Computed values

Calculations on triclinic Ga2PSb (P1) with r²SCAN yield a lattice parameter a of 4.095 Å, a b-axis length of 7.099 Å and a lattice constant c of 10.79 Å.
With r²SCAN, we obtain for orthorhombic ScGe2 (Cmcm) a lattice parameter a of 3.860 Å, a b-axis length of 15.08 Å, a lattice constant c of 3.789 Å, a density ρ of 5.727 g/cm³, an average nearest-neighbour interatomic distance of 2.678 Å and a minimum distance between any two atoms of 2.533 Å.
Calculations on Cd(Cu) in trigonal Cu2Al3 (P-3m1) (1 in 12) with r²SCAN yield a lattice parameter a of 4.133 Å, a lattice constant c of 5.069 Å, a doped-site bond distance d_avg, averaged over the 11 nearest neighbours of 2.752 Å and a volumetric strain based on volume per atom of 3.065 %.
Calculations on Pb(Sn) in orthorhombic CuSbSnS4 (Imma) (1 in 4) with r²SCAN yield a lattice parameter a of 7.492 Å, a b-axis length of 7.708 Å, a lattice constant c of 10.68 Å, a doped-site bond distance d_avg, averaged over the 6 nearest neighbours of 2.849 Å and a volumetric strain based on volume per atom of 0.924 %.
Calculations on Ge substituting for Ga in CuGa2AsS2 (I-4m2) (1 in 10) with PBEsol yield a lattice parameter a of 3.858 Å, a lattice constant c of 16.05 Å, a doped-site bond distance d_avg, averaged over the 4 nearest neighbours of 2.452 Å and a volumetric strain based on volume per atom of 0.854 %.
Calculations on Sn(Ga) in a sheet of GaAlSe3 (1 in 6) with PBEsol yield a lattice parameter a of 3.653 Å, a b-axis length of 13.12 Å, a thickness t measured between outermost atomic centres of 9.056 Å, a doped-site bond distance d_avg, averaged over the 4 nearest neighbours of 2.841 Å and a per-atom area change ΔA/A0 of 1.972 %.
Calculations on Hg(Al) in B2 CoAl (1 in 16) with PBEsol yield a lattice parameter a of 2.844 Å, a doped-site bond distance d_avg, averaged over the 8 nearest neighbours of 2.539 Å and a volumetric strain based on volume per atom of 2.318 %.
Calculations on Si(As) in tetragonal CaPd2PAs (I4mm) (1 in 9) with r²SCAN yield a lattice parameter a of 4.215 Å, a lattice constant c of 9.957 Å, a doped-site bond distance d_avg, averaged over the 5 nearest neighbours of 2.383 Å and a volumetric strain based on volume per atom of -0.452 %.
Calculations on hexagonal TaNbV2N4 (P-6m2) with r²SCAN yield a lattice parameter a of 2.876 Å and a lattice constant c of 10.74 Å.
Calculations on Al substituting for Ge in MgLa2GeO6 (R-3) (1 in 4) with r²SCAN yield a lattice parameter a of 5.525 Å, a lattice constant c of 13.29 Å, a doped-site bond distance d_avg, averaged over the 6 nearest neighbours of 1.905 Å and a volumetric strain based on volume per atom of -0.203 %.
With r²SCAN, we obtain for tetragonal La2FeAlO6 (I4/m) (remark: not the ground state) a lattice parameter a of 5.440 Å and a lattice constant c of 7.781 Å.
Calculations on a (110)-oriented film of Zr4FeAg (about 9 Å thick) with PBEsol yield a lattice parameter a of 5.469 Å, a b-axis length of 9.203 Å, an average nearest-neighbour interatomic distance of 2.624 Å and a thickness t measured between outermost atomic centres of 8.323 Å.
With r²SCAN, we obtain for monoclinic InAlTe3 (P2_1/c) a lattice parameter a of 7.516 Å, a b-axis length of 8.244 Å, a lattice constant c of 13.48 Å, a density ρ of 4.977 g/cm³, an average nearest-neighbour interatomic distance of 2.665 Å and a conventional unit cell angle β of 123.0 °.
With r²SCAN, we obtain for orthorhombic SnCdSTe (Pmmn) a lattice parameter a of 4.233 Å, a b-axis length of 5.883 Å, a lattice constant c of 8.489 Å, a density ρ of 6.140 g/cm³, an average nearest-neighbour interatomic distance of 2.838 Å and an average nearest-neighbor distance around Te (CN = 6) of 3.081 Å.
With r²SCAN, we obtain for monoclinic InGa2AlS6 (C2/c) a lattice parameter a of 11.96 Å, a b-axis length of 10.95 Å and a lattice constant c of 6.369 Å.
Calculations on W substituting for Sc in 2H-ScCuO2 (P63/mmc) (12.5% W) with r²SCAN yield a lattice parameter a of 3.220 Å, a lattice constant c of 11.43 Å, a doped-site bond distance d_avg, averaged over the 6 nearest neighbours of 2.133 Å and a volumetric strain based on volume per atom of -0.012 %.
With r2SCAN+D3(BJ), we obtain for rhombohedral HfZrTaSe6 (R3) a lattice parameter a of 6.341 Å, a lattice constant c of 18.61 Å, a density ρ of 7.106 g/cm³, an average nearest-neighbour interatomic distance of 2.619 Å and a mean spacing of neighbouring layers of 6.205 Å.
Calculations on cubic Ga3Se4 (P-43m) with PBEsol yield a lattice parameter a of 5.597 Å.
With r²SCAN, we obtain for Sc(In) in chalcopyrite CuInSe2 (I-42d) (1 in 8) a lattice parameter a of 5.801 Å, a lattice constant c of 11.66 Å, a doped-site bond distance d_avg, averaged over the 4 nearest neighbours of 2.588 Å and a volumetric strain based on volume per atom of -0.190 %.
Calculations on manganese-site vanadium in cubic TiTaMn4 (F-43m) (1 in 16) with r²SCAN (remark: doubtful: the cells may be in different spin or electronic states, so their differences needn't come from the stated change) yield a lattice parameter a of 6.918 Å, a doped-site bond distance d_avg, averaged over the 6 nearest neighbours of 2.413 Å and a volumetric strain based on volume per atom of 3.641 %.
With PBEsol, we obtain for Ru(Co) (next to 2 Co, 4 Fe and 6 Pd) in tetragonal Fe2Co3Pd3 (P-4m2) (1 in 12) a lattice parameter a of 3.703 Å, a lattice constant c of 7.285 Å, a doped-site bond distance d_avg, averaged over the 12 nearest neighbours of 2.630 Å and a volumetric strain based on volume per atom of 0.844 %.
Calculations on Sn substituting for In (site 3 of 5) in In5Ga3P4As4 (P3m1) (1 in 15) with r²SCAN yield a lattice parameter a of 4.139 Å, a lattice constant c of 27.09 Å and a doped-site bond distance d_avg, averaged over the 4 nearest neighbours of 2.591 Å.
Calculations on tetragonal BaAu2InBi (I-4m2) with r²SCAN yield a lattice parameter a of 4.751 Å and a lattice constant c of 12.26 Å.
Calculations on orthorhombic Ni2HfSi (Pmma) with r²SCAN yield a lattice parameter a of 4.665 Å, a b-axis length of 3.770 Å, a lattice constant c of 6.073 Å, a density ρ of 10.07 g/cm³, an average nearest-neighbour interatomic distance of 2.425 Å and a minimum distance between any two atoms of 2.306 Å.
Calculations on monoclinic NbTeBr3 (P2/c) with r2SCAN+D3(BJ) yield a lattice parameter a of 6.672 Å, a b-axis length of 7.180 Å and a lattice constant c of 12.61 Å.
With r²SCAN, we obtain for trigonal TiSiC2 (P3m1) a lattice parameter a of 3.237 Å, a lattice constant c of 5.143 Å, a density ρ of 3.557 g/cm³, an average nearest-neighbour interatomic distance of 1.916 Å and a minimum distance between any two atoms of 1.876 Å.
With r²SCAN, we obtain for Sr2Ag2NiO2Se2 (I4/mmm) a lattice parameter a of 4.085 Å, a lattice constant c of 19.51 Å, a density ρ of 6.522 g/cm³, an average nearest-neighbour interatomic distance of 2.491 Å and a minimum distance between any two atoms of 2.043 Å. When it is measured, a = 4.094 Å (powder).
With r2SCAN+D3(BJ), we obtain for monoclinic InGa3Te3S (Cm) a lattice parameter a of 6.965 Å, a b-axis length of 4.027 Å, a lattice constant c of 16.78 Å, a density ρ of 5.214 g/cm³, an average nearest-neighbour interatomic distance of 2.566 Å and an average nearest-neighbor distance around In (CN = 4) of 2.574 Å.
With r²SCAN, we obtain for N(S) (site 2 of 2) in monoclinic Ca2Y3S6 (C2/m) (1 in 18) a lattice parameter a of 6.805 Å, a b-axis length of 11.77 Å, a lattice constant c of 6.885 Å, a doped-site bond distance d_avg, averaged over the 5 nearest neighbours of 2.544 Å and a volumetric strain based on volume per atom of -1.138 %.
With HSE06, we obtain for rhombohedral Cs3MoO3F3 (R3) a lattice parameter a of 6.781 Å and a lattice constant c of 16.57 Å.
Calculations on As(S) (site 4 of 4) in trigonal CdZn5S4Te2 (P3m1) (1 in 16) with r²SCAN yield a lattice parameter a of 4.032 Å, a lattice constant c of 20.06 Å, a doped-site bond distance d_avg, averaged over the 4 nearest neighbours of 2.489 Å and a volumetric strain based on volume per atom of 0.412 %.
Calculations on La6IrCo (R-3) with r²SCAN yield a lattice parameter a of 6.887 Å and a lattice constant c of 19.99 Å.